First-principles data

monoclinic LiSeAsS (Cm, monoclinic), biaxially strained by +1% in the (100) plane | GAM | calculated smallest direct gap 0.840 eV
monoclinic Cu2SiS3 (Cc), +1.5% biaxial strain in the (001) plane | HSE12 | calculated smallest direct gap 2.914 eV | hole eff. mass (directional harmonic avg.) 0.850 mₑ; vs lab value: unstrained Cu2SiS3 (Cc): band gap 2.56 eV (powder)
rhombohedral Li<sub>3</sub>Cs<sub>3</sub>As<sub>2</sub> (R-3m, rhombohedral) | DD-r²SCANH | calculated smallest direct gap 2.605 eV
Ga4In3N7 (R3m) | HSEsol | calculated smallest direct gap 1.895 eV | hole eff. mass (directional harmonic avg.) 0.601 mₑ
orthorhombic HfAgScS<sub>4</sub> (Imma, orthorhombic), under uniaxial strain of -2% in the [010] direction | LMBJ | calculated smallest direct gap 1.451 eV
cubic NbCoPb<sub>2</sub>O<sub>6</sub> (Fm-3m, cubic) | HSE06 | calculated smallest direct gap 2.701 eV
tetragonal InNaGeS<sub>4</sub> (I-4, tetragonal) | PBEsol | calculated smallest direct gap 2.500 eV
monoclinic Zn<sub>2</sub>RbCl<sub>5</sub> (C2, monoclinic) | HSE06 | calculated smallest direct gap 5.667 eV
C-type Lu<sub>2</sub>Si<sub>2</sub>O<sub>7</sub> | r²SCAN+D3(BJ)-ATM | calculated smallest direct gap 5.328 eV; vs lab value: optical gap 7.15 eV (10 K, exciton peak in synchrotron VUV luminescence excitation)
monoclinic Ga<sub>4</sub>BAs<sub>3</sub>Sb<sub>2</sub> (Cm, monoclinic) | PBEsol | calculated smallest direct gap 0.331 eV
triclinic CH<sub>8</sub>N<sub>4</sub>O<sub>4</sub>S (P-1, triclinic), P = 1.5 GPa | rVV10 | calculated smallest direct gap 5.187 eV
rhombohedral AlCaSbS (R3m, rhombohedral) | HSE06 | calculated smallest direct gap 2.224 eV